DFT results

ordered In0.5Al0.5N (No. 156) | HSE06 | computed band gap: 2.09 eV; vs observed: In0.5Al0.5N (alloy, wurtzite, P63mc): optical gap = 2.56 eV (film, sputtered on sapphire, degenerate n-type 10^20-10^21 cm-3, Burstein-Moss shifted)
AgAsPCl (Pm), at 1.5 GPa | PBEsol+D3(BJ) | computed band gap: 0.00 eV
CuZr (Pm-3m), +3% biaxial strain in the (111) plane | PBE | density of states within about 0.2 eV of the Fermi level: 1.469 states/eV per atom | mean Fermi velocity: 2.738 10⁵ m/s | energy relative to the unstrained cell: 17.07 meV/atom | mean in-plane stress, positive in tension: 5.094 GPa
GeSi2O6 (No. 5), uniaxial [001] strain of +1.5%, laterally clamped | PBE | mean electron mass: 0.54 m_e
CdSeMoO6, ultrathin sheet | HSE06@PBE | computed band gap: 5.07 eV
BiMn2VO7 (Cm) | LAK (remark: doubtful) | hole mass (harmonic mean over directions): 2.198 m_e
In4Ga2As3Sb3 (C2) | MACE-MPA-0 (machine-learned potential) | energy of formation: -0.19 eV/atom
SnSiO4 (Pmn21), +0.75% biaxial strain in the (100) plane | PBEsol | lowest optical phonon at the zone centre (negative if imaginary): 122.3 cm⁻¹ | mean electronic relative permittivity: 4.104 | long-wavelength refractive index (mean over directions): 2.026
CsCrP2Se7 (No. 5), pressurized to 1.5 GPa | HSEsol | computed band gap: 1.94 eV
Mg2HgSeTe2 (No. 156) | WC | energy of formation: -0.70 eV/atom
wurtzite BN | PBE | computed smallest direct gap: 8.224 eV; vs observed: BN (hexagonal (layered), P63/mmc): smallest direct gap = 6.42 eV (film, 300 K, photocurrent excitation spectroscopy)
Li2GeMoO6 (R-3) | HSE06 | computed smallest direct gap: 3.843 eV
CdS (No. 186), using the CdSe cell parameters | HSE06 | computed smallest direct gap: 1.919 eV; vs observed: unstrained CdS (wurtzite, P63mc): band gap = 2.5 eV (bulk)
Mo2ZrCN2 (No. 139) | RPBE | computed band gap: 0.00 eV
Tc2Al (I4/mmm), -2.25% uniaxial strain along [001] | PBEsol | volume: 13.7 Å³/atom
BaFe2PAs (No. 107) | PBEsol | energy of formation: -0.75 eV/atom
ordered Cs0.5Rb0.5SnCl3 (No. 123), pressurized to 3 GPa | SevenNet-0+D3(BJ) (machine-learned potential) | volume: 30.5 Å³/atom
Ca2FeNbO6 (No. 123) | PBE (remark: doubtful: it includes the strain energy of another functional's geometry) | energy of formation: -2.47 eV/atom
ordered Hf0.5Zr0.5SiO4 (No. 119) | MACE-MPA-0 (machine-learned potential) | volume: 11.2 Å³/atom
ordered Ga0.5Al0.5P0.5Sb0.5 (No. 25) | PET-OMat-S (machine-learned potential) | shear modulus (Hill average): 35.59 GPa | Young's modulus (Hill average): 88.88 GPa | Poisson's ratio (Hill average): 0.249 | Vickers hardness (empirical estimate): 5.374 GPa | longitudinal speed of sound in a polycrystal: 5.091 km/s | transverse speed of sound in a polycrystal: 2.944 km/s
LaAuCdCu (No. 216), pressurized to 8 GPa | PBEsol | volume: 19.5 Å³/atom
Hf2TiS6, ultrathin sheet, ε_biax = +1.5% in plane | HSE06 | ionization energy: 6.77 eV
zinc-blende Sn0.5Ge0.5, under biaxial strain of -1.5% in the (001) plane | LDA | volume: 26.8 Å³/atom
AgCu5Sn2 (Pm) | MACE-MPA-0 (machine-learned potential) | shear modulus (Hill average): 27.22 GPa | Young's modulus (Hill average): 74.64 GPa | Poisson's ratio (Hill average): 0.371 | longitudinal speed of sound in a polycrystal: 3.837 km/s | transverse speed of sound in a polycrystal: 1.739 km/s | elastic Debye temperature: 235.2 K
InAl2Sb3 (P3m1), at 3 GPa | GW (G₀W₀@LDA) | computed smallest direct gap: 1.290 eV
ordered Si2.5Ge0.5C2 (No. 156) | PBEsol | lattice constant a: 3.051 Å | lattice constant c: 14.85 Å | density: 3.621 g/cm³ | mean distance to the nearest neighbour: 1.938 Å
ordered PtNiSi0.5Ge1.5 (No. 6), uniaxially strained by +3.6% along [010] | PBE | lattice constant a: 5.452 Å | lattice constant b: 3.744 Å | lattice constant c: 5.953 Å | density: 10.30 g/cm³ | mean distance to the nearest neighbour: 2.425 Å | shortest distance from Si to its first shell of neighbours: 2.343 Å
NiPSe3 (R3), -1.5% biaxial strain in the (0001) plane | r2SCAN+rVV10 | strain normal to the (0001) plane: 0.817 %
YScInN3 (No. 156) | PBE | static permittivity: 51.1
Mo3InS3 (P63/m) | LDA | bulk modulus: 48 GPa
ordered InP0.25Sb0.75 (No. 25), uniaxially strained by +3.6% along [001] | PBEsol | lattice constant a: 4.447 Å | lattice constant b: 8.917 Å | lattice constant c: 6.556 Å | density: 5.465 g/cm³ | mean distance to the nearest neighbour: 2.700 Å | shortest distance from Sb to its first shell of neighbours: 2.801 Å
CuGaSiO4 (No. 9) | SevenNet-l3i5 (machine-learned potential) (remark: doubtful: it relaxed to a cell whose proportions differ from the given one's by over 8%; without LO-TO splitting) | top optical phonon: 978 cm-1